DFT results

r²SCAN predicts that a Hf dopant on a Zr site in Zr4Nb2C3N3 (#12) (1 out of 12) has a lattice parameter a of 5.635 Å, a cell parameter along the b axis of 9.684 Å, a cell length c of 5.617 Å, a doped-site bond distance d_avg, averaged over the 6 nearest neighbours of 2.276 Å and a relative change in volume per atom of -0.215 %.
r²SCAN gives Sb substituting for Bi in K4ZnBi2 (C2221) (1 in 8) a lattice parameter a of 6.271 Å, a cell parameter along the b axis of 10.53 Å, a cell length c of 17.30 Å, an average distance from the dopant atom to the nearest neighboring atom of 2.479 Å and a relative change in volume per atom of -0.586 %.
r²SCAN predicts that Ti2MoCu (#225) has a lattice parameter a of 6.197 Å.
r2SCAN+D3(BJ) gives Sr2SnI6 (#166) a lattice parameter a of 4.672 Å and a cell length c of 63.24 Å.
r²SCAN predicts that Hf2CrN3 (#139) has a lattice parameter a of 3.165 Å, a cell length c of 13.22 Å, a ρ of 11.31 g/cc, a mean nearest-neighbor separation of 2.128 Å and a minimum interatomic distance of 2.082 Å.
r²SCAN predicts that Cl substituting for O (next to 1 Co, 1 Cu and 2 Ni) in CuCoNiO4 (Imma) (1 in 16) has a lattice parameter a of 5.739 Å, a cell parameter along the b axis of 5.868 Å, a cell length c of 8.099 Å, a doped-site bond distance d_avg, averaged over the 4 nearest neighbours of 2.241 Å and a relative change in volume per atom of 4.682 %.
GGA-PBEsol gives TaVCrC2 (#160) a lattice parameter a of 2.974 Å, a cell length c of 20.50 Å, a ρ of 9.771 g/cc, a mean nearest-neighbor separation of 2.031 Å and a minimum interatomic distance of 1.942 Å.
r²SCAN gives a Sb dopant on a Mg site in zinc blende magnesium selenide (#216) (1 out of 27) a lattice parameter a of 5.974 Å, a doped-site bond distance d_avg, averaged over the 4 nearest neighbours of 2.849 Å and a relative change in volume per atom of 1.336 %.
GGA-PBEsol gives Mn substituting for Cr in CrWN2 (Cm) (1 in 8) a lattice parameter a of 4.921 Å, a cell parameter along the b axis of 2.873 Å, a cell length c of 5.518 Å, a doped-site bond distance d_avg, averaged over the 6 nearest neighbours of 2.132 Å and a relative change in volume per atom of 0.337 %.
r2SCAN+D3(BJ) gives a Mo dopant on a Nb site (site 1 of 2) in niobium trisulphide-I (#2) (1 out of 8) a lattice parameter a of 4.954 Å, a cell parameter along the b axis of 6.726 Å, a cell length c of 9.094 Å, a doped-site bond distance d_avg, averaged over the 8 nearest neighbours of 2.507 Å and a relative change in volume per atom of -1.253 %.
r²SCAN predicts that FeCo5Ni2 (I4/mmm) has a lattice parameter a of 3.483 Å, a cell length c of 14.31 Å, a ρ of 8.948 g/cc, a mean nearest-neighbor separation of 2.463 Å and a minimum interatomic distance of 2.463 Å.
GGA-PBEsol gives a Mo dopant on a Rh site (4-fold site) in MnRh5Se8 (#119) (1 out of 10) (remark: doubtful) a lattice parameter a of 7.289 Å, a cell length c of 10.22 Å, a doped-site bond distance d_avg, averaged over the 4 nearest neighbours of 2.397 Å and a relative change in volume per atom of 1.149 %.
r²SCAN gives Ni3AgCu4 (#25) a lattice parameter a of 2.572 Å, a cell parameter along the b axis of 7.137 Å, a cell length c of 5.133 Å, a ρ of 9.482 g/cc, a mean nearest-neighbor separation of 2.476 Å and an average distance from Ni to its 12 nearest neighbors of 2.537 Å.
r²SCAN gives Pd3Cu13 (#38) a lattice parameter a of 7.325 Å, a cell parameter along the b axis of 7.196 Å and a cell length c of 7.387 Å.
r²SCAN predicts that LuVO4 (lutetium vanadate) (#15) has a lattice parameter a of 7.044 Å, a cell parameter along the b axis of 11.01 Å and a cell length c of 4.982 Å.
r²SCAN predicts that a Zr dopant on a Ti site (13-fold site) in Ti4MnAu3 (#123) (25% Zr-doped) has a lattice parameter a of 3.040 Å, a cell length c of 14.48 Å, a doped-site bond distance d_avg, averaged over the 13 nearest neighbours of 2.947 Å and a relative change in volume per atom of 4.788 %.
r²SCAN predicts that Mo5CuAl2 (P-4m2) has a lattice parameter a of 4.880 Å, a cell length c of 5.026 Å, a ρ of 8.288 g/cc, a mean nearest-neighbor separation of 2.512 Å and an average distance from Cu to its 14 nearest neighbors of 2.863 Å.
r²SCAN gives Mg6Sn5Bi (Immm) a lattice parameter a of 4.598 Å, a cell parameter along the b axis of 8.507 Å, a cell length c of 14.75 Å, a ρ of 5.459 g/cc, a mean nearest-neighbor separation of 3.129 Å and a minimum interatomic distance of 3.114 Å.
r²SCAN predicts that In4As3Sb (#25) has a lattice parameter a of 4.398 Å, a cell parameter along the b axis of 8.818 Å and a cell length c of 6.213 Å.
r²SCAN predicts that Rb2TaCl6 (#225) has a lattice parameter a of 10.04 Å, a ρ of 3.708 g/cc, a mean nearest-neighbor separation of 2.661 Å and a minimum interatomic distance of 2.407 Å. In experiments on Rb2TaCl6 (Fm-3m), a = 10.08 Å (single crystal, 296 K, single-crystal X-ray diffraction).
r²SCAN predicts that HfNbInC (P-3m1) has a lattice parameter a of 3.247 Å and a cell length c of 14.61 Å.
r²SCAN gives Cl substituting for Te (site 6 of 8) in Cd3Zn5Te8 (Cm) (1 in 24) a lattice parameter a of 7.666 Å, a cell parameter along the b axis of 4.425 Å, a cell length c of 29.26 Å, a doped-site bond distance d_avg, averaged over the 4 nearest neighbours of 2.735 Å and a relative change in volume per atom of -0.288 %.
r²SCAN gives SrCa3Cu4 (#156) a lattice parameter a of 4.164 Å and a cell length c of 14.80 Å.
r²SCAN predicts that ScTi5Co6 (Immm) has a lattice parameter a of 4.260 Å, a cell parameter along the b axis of 6.036 Å and a cell length c of 12.78 Å.